First-principles data

DFT-r2SCAN gives YScGa2N4 (R-3m) (constrained to the YScIn2N4 lattice) a calculated band gap of 1.7 eV.
Measurements on PbO (P4/nmm) find a band gap of 1.96 eV (α, direct). DFT (LDA) predicts that tetragonal PbO has a calculated band gap of 1.3 eV.
Experimentally, unstrained LiInTe2 (chalcopyrite, I-42d) has a band gap of 1.46 eV. LAK gives chalcopyrite LiInTe2 (+4.5% (001) biaxial strain) a calculated band gap of 1.9 eV.
GLLB-SC gives PbHgSSe (R3m) (at 3 gigapascals) a calculated band gap of 1.1 eV.
PBE0@PBE predicts that a two-dimensional (2D) nanosheet of MoSe2 has a calculated band gap of 2.8 eV.
DFT-HSE06 gives PbGeBr6 (P312) (on the lattice of PbSnBr6) a calculated band gap of 2.1 eV.
In experiments on CdSnO3 (Pnma) at ambient pressure, the band gap is 3.0 eV (powder). r²SCANh predicts that CdSnO3 (R32) (at 5 gigapascals) has a calculated band gap of 2.1 eV.
DFT-PBE predicts that MgZnTe2 (P3m1) (+4.5% biaxial strain in the (11-20) plane) has a calculated band gap of 0.9 eV.
When ZnSnO3 (phase not stated) is measured, the band gap is 3.5 eV (1e+20 carriers per cm³). rev-vdW-DF2 gives ZnSnO3 (R3m) a calculated band gap of 0.0 eV.
DFT-PBE predicts that ZrSiC2 (R3m) has a calculated band gap of 1.0 eV.
SCAN gives ordered Ta0.5Nb0.5C (P-6m2) a calculated band gap of 0.0 eV.
DFT-HSE06 gives Cd3STe2 (I-4m2) (-1% biaxial strain in the (100) plane) a calculated band gap of 1.3 eV.
WC gives Ti3V3GeSi2 (P-62m) a calculated band gap of 0.0 eV.
DFT-PBEsol gives Ni2Cu5 (C2/m) (+3.6% (001) biaxial strain) a calculated band gap of 0.0 eV.
HSE06@PBE gives 9R-BaGeO3 (R-3m) a calculated band gap of 3.7 eV.
In the lab, CrSi2 (P6422) shows a band gap of 0.36 eV (single crystal, indirect, optical). DFT-HSE06 predicts that C40 CrSi2 has a calculated band gap of 1.2 eV.
DFT (LDA) predicts that ZnSiO3 (Ibam) (uniaxially strained by -0.5% along [010]) has a calculated band gap of 3.5 eV.
TPSS predicts that PdCoSi2 (P21/m) has a calculated band gap of 0.0 eV.
DFT-PBE gives Hf4ZrC4N (R3m) a calculated band gap of 0.0 eV.
DFT-PBEsol gives YScInN3 (I4mm) a calculated band gap of 0.6 eV.
DFT-PBEsol predicts that CuAu-ordered Al0.5In0.5As (P-4m2) (+1.2% (001) biaxial strain) has a calculated band gap of 0.6 eV.
In the lab, Al0.5In0.5N (alloy, wurtzite, P63mc) shows an optical gap of 2.56 eV (film, sputtered on sapphire, degenerate n-type 10^20-10^21 cm-3, Burstein-Moss shifted). DFT-PBEsol gives ordered Al0.5In0.5N (Pm) (Pm ordering, 44% unlike pairs) a calculated band gap of 1.7 eV.
As measured, ZnO (F-43m) has a band gap of 3.27 eV (zinc blende). PBE0@PBE predicts that ZnO (F-43m) has a calculated band gap of 3.2 eV.
AM05 predicts that IrCoNiSi6 (I4mm) (+3% (001) biaxial strain) has a calculated band gap of 0.0 eV.